DFT results

Within PBEsol, Ni₇Fe (C2/m) is found to have a density of states within about 0.2 eV of the Fermi level of 1.247 states/eV per atom, a spin polarisation near the Fermi level of -73.13 % and a largest spin moment on one atom of 2.733 μB.
HfCrC2 (R-3m) was studied in PBE, where its density equals 9.994 g/cm³, its mean distance to the nearest neighbour equals 2.161 Å, its lattice constant a equals 3.141 Å, its lattice constant c equals 14.85 Å and its mean distance from the Cr site to its 6 nearest neighbours equals 2.124 Å.
Pb5S3Te2 (R-3m) (-0.8% biaxial strain in the (0001) plane) was studied in MACE-MPA-0 (machine-learned potential), where its energy relative to the unstrained cell equals 0.730 meV/atom and its mean in-plane stress, positive in tension equals -0.479 GPa.
Within LDA, Bi₂S₃ (bismuth sulfide) (R-3m) is found to have a lowest optical phonon at the zone centre (negative if imaginary) of 49.80 cm⁻¹.
Within HSE06+D3(BJ)-ATM, ZnMgO₂ (P3m1) is found to have a computed band gap of 3.41 eV. Experimentally, Mg0.5Zn0.5O (alloy) has a band gap of 4.5 eV (film).
Within PBE, GeIn2S2Te2 (I-4m2) (remark: doubtful: it includes the strain energy of another functional's geometry) is found to have a formation energy of -0.17 eV per atom.
PdPtSi (P-62m) (biaxially strained by -1.5% in the (0001) plane) was studied in SevenNet-l3i5 (machine-learned potential), where its volume equals 14.7 Å³ per atom.
Within PBE+D3(BJ), Al₄TeSe₂S (P3m1) is found to have a lowest optical phonon at the zone centre (negative if imaginary) of 22.54 cm⁻¹.
Within AM05, ilmenite-type nickel titanate (remark: doubtful: it includes the strain energy of another functional's geometry) is found to have a formation energy of -2.10 eV per atom. Experimentally, it has a formation enthalpy of -1202 kJ/mol, or -2.492 eV/atom (298 K, Kubaschewski's thermochemical tables).
Within PET-OMat-S (machine-learned potential), FeCd13 (C2/m) (-1.5% uniaxial strain along [010]) is found to have a volume of 21.7 Å³ per atom.
MoSnS₄ (P-6m2) was studied in PBE+D3(BJ), where its formation energy equals -0.52 eV per atom.
GaScO₃ (C2/m) (lattice parameters set to InGaO₃ values) was studied in PBEsol, where its computed smallest direct gap equals 3.563 eV.
Within revTPSS, MoWGeSi₃ (P4mm) (+2% (001) biaxial strain, out-of-plane dimension fixed) is found to have a computed band gap of 0.00 eV.
wurtzite boron nitride (+1.5% [0001] uniaxial strain) was studied in PBE+D3(BJ), where its computed band gap equals 5.15 eV. Measurements on unstrained BN (hexagonal, P63/mmc) find a band gap of 6.4 eV (approximate).
Within PBE, HfMgSi₂O₇ (C2) (-3% [010] uniaxial strain) is found to have a lattice constant a of 6.599 Å, a lattice constant b of 8.238 Å, a lattice constant c of 4.809 Å, a density of 4.842 g/cm³, a mean distance to the nearest neighbour of 1.712 Å and a shortest distance from Hf to its first shell of neighbours of 2.027 Å.
AlTaO₄ (aluminum tantalate) (Cmmm) (6 GPa) was studied in PBEsol, where its longest distance from O to its first shell of neighbours equals 1.977 Å and its change in volume equals -2.494 %.
Within r2SCAN, Mn3Ag2Cu5 (P4/mmm) (+1.6% biaxial strain in the (001) plane) is found to have a density of states within about 0.2 eV of the Fermi level of 0.400 states/eV per atom, a spin polarisation near the Fermi level of -22.23 % and a largest spin moment on one atom of 3.727 μB.
GaAl₂NAs₂ (P3m1) was studied in PBE, where its formation energy equals -0.26 eV per atom.
A 2D form of FeRuBr₆ (biaxially strained in plane by -0.8%) was studied in HSE06 (remark: doubtful), where its magnetic moment equals 0.50 μB per atom.
Th₃Si₂ (P4/mbm) was studied in PBEsol, where its lowest optical phonon at the zone centre (negative if imaginary) equals 64.38 cm⁻¹.
Within PBEsol, Cd₄Zn₃SeTe₆ (Cm) is found to have a density of 5.797 g/cm³, a mean distance to the nearest neighbour of 2.643 Å, a lattice constant a of 14.65 Å, a lattice constant b of 4.412 Å, a lattice constant c of 13.27 Å and a β of the conventional cell of 95.86 °.
SnGeSi₂O₈ (Pmmm) (+1.6% [010] uniaxial strain) was studied in LDA, where its computed band gap equals 1.94 eV.
Within PBE, TlPd₅Se (P4/mmm) (lattice parameters set to Pd₅CaSe values) is found to have a density of states within about 0.2 eV of the Fermi level of 0.469 states/eV per atom.
CoRh2O4 (Fd-3m) (+2% biaxial strain in the (001) plane) was studied in PBEsol, where its largest spin moment on one atom equals 2.308 μB, its energy relative to the unstrained cell equals 6.734 meV/atom and its mean in-plane stress, positive in tension equals 5.236 GPa. When CoRh2O4 (Fd-3m) is measured, the ordered moment is 3.11 μB (for Co, at 4 K, by neutron diffraction, on a powder).
Within PBEsol+D3(BJ), AgSbTe2 (R-3m) (remark: doubtful: it includes the strain energy of another functional's geometry) is found to have an energy relative to the P4/mmm structure of -50.19 meV/atom.
Within PET-OMat-S (machine-learned potential), W3Mo5 (Cmm2) (+1.2% uniaxial strain along [100]) is found to have a volume of 16.0 Å³ per atom.
In₄As₃Sb (Cm) (-0.8% [100] uniaxial strain) was studied in PBEsol, where its energy relative to the unstrained cell equals 0.476 meV/atom and its uniaxial stress, positive in tension equals -0.628 GPa.
Within MACE-MPA-0 (machine-learned potential), wurtzite SiGe (P6₃mc) is found to have a volume of 21.9 Å³ per atom.
WS₃ (tungsten trisulfide) (Pm-3m) was studied in rSCAN, where its density of states within about 0.2 eV of the Fermi level equals 0.624 states/eV per atom and its mean Fermi velocity equals 5.428 10⁵ m/s.
MoW₃S₆Te₂ (Pm) (biaxially strained by +0.75% in the (001) plane) was studied in r2SCAN+D3(BJ), where its volume equals 20.2 Å³ per atom.
Within PET-OMat-S (machine-learned potential), Cd5SeTe4 (R3m) (-3.6% biaxial strain in the (0001) plane) is found to have an energy relative to the unstrained cell of 19.86 meV/atom and a mean in-plane stress, positive in tension of -2.566 GPa.
Within PBE, cubic PbTiO3 (Pm-3m) is found to have a volume of 12.5 Å³ per atom. Experimentally, PbTiO3 (P4mm) has a volume of 12.63 Å³/atom (diffraction).